Computed values

We ran HISS on Fr2I6KLa (Fm-3m, No. 225) and found that its calculated bandgap is 4.8 eV. As measured, La2Se3 (I-43d) has a band gap of 2.3 eV. We ran HSE06 on lanthanum sesquiselenide (R-3c, No. 167) and found that its calculated bandgap is 3.1 eV. Experiment gives unstrained PtCu3 (disordered fcc (A1), Fm-3m) a band gap of 0 eV (metallic, no gap). We ran HSE12s on PtCu3 (R-3m) (on the lattice of PtNi3) and found that its calculated bandgap is 0.0 eV. We ran HSE06 on NiCu3Mg2 (P-3m1) (on the lattice of NiCu3Al2) and found that its calculated bandgap is 0.0 eV. We ran LDA on AgCuIn2 (I4/mmm, No. 139) and found that its calculated bandgap is 0.0 eV. When NbPtRh2 (P4/mmm, No. 123) is calculated with rev-vdW-DF2, the calculated bandgap is 0.0 eV. We ran HSE06 on Cd5Te6Zn (P3m1, No. 156) and found that its calculated bandgap is 1.6 eV. When CaTa2O6 (phase not stated) is measured, the band gap is 4.0 eV. When CaTa2O6 (C2/m) is calculated with PBE0, the calculated bandgap is 6.5 eV. When ordered SrS0.5Se0.5 (R-3m, No. 166) is calculated with r2SCAN-L, the calculated bandgap is 2.6 eV. We ran r2SCANh+SOC on BiLuO6Ra2 (Fm-3m, No. 225) and found that its calculated bandgap is 2.9 eV. When lithium tetraselenophosphate (Pmn21, No. 31) is calculated with HSE06, the calculated bandgap is 2.9 eV. We ran optPBE-vdW on Au2InY2 (Cmmm, No. 65) and found that its calculated bandgap is 0.0 eV. When AgF6GeTl (P312, No. 149) ((0001)-plane biaxial strain: -4.5%, cell clamped out of plane) is calculated with LMBJ, the calculated bandgap is 5.0 eV. When BeMg3STe3 (Cm, No. 8) is calculated with HSE06, the calculated bandgap is 2.9 eV. Experiment gives LaGaO3 (orthorhombic perovskite, Pnma) at ambient pressure a band gap of 4.4 eV. When rhombohedral lanthanum gallium oxide (R-3c, No. 167) (15 GPa) is calculated with AM05, the calculated bandgap is 4.3 eV. When Ag2BaSe3Sr (Cm, No. 8) is calculated with HISS+SOC, the calculated bandgap is 2.2 eV. We ran PBEsol on PdRb2Se2 (Immm, No. 71) and found that its calculated bandgap is 0.8 eV. When Al3GaIn3Sb7 (R3m, No. 160) is calculated with PBE0-1/3+SOC, the calculated bandgap is 1.5 eV. When CO8Ti3 (P1, No. 1) is calculated with HSE06, the calculated bandgap is 5.0 eV. When AgScSe2 (C2/m, No. 12) is calculated with r²SCAN, the calculated bandgap is 1.0 eV. Experimentally, unstrained LaNbO4 (monoclinic fergusonite, C2/c) has a band gap of 4.35 eV (powder, UV-vis diffuse reflectance). We ran r²SCAN on fergusonite lanthanum orthoniobate (under biaxial strain of -1% in the (010) plane) and found that its calculated bandgap is 4.3 eV. We ran r2SCAN+rVV10 on ZrTiS4 (P-3m1) (-2.25% biaxial strain in the (0001) plane, other dimensions held) and found that its calculated bandgap is 0.4 eV. When CaIrNiP2 (I-4m2, No. 119) is calculated with HSE06, the calculated bandgap is 0.0 eV. When Ca2NI (P63/mmc) (+2% biaxial strain in the (10-10) plane) is calculated with HSE06, the calculated bandgap is 3.3 eV.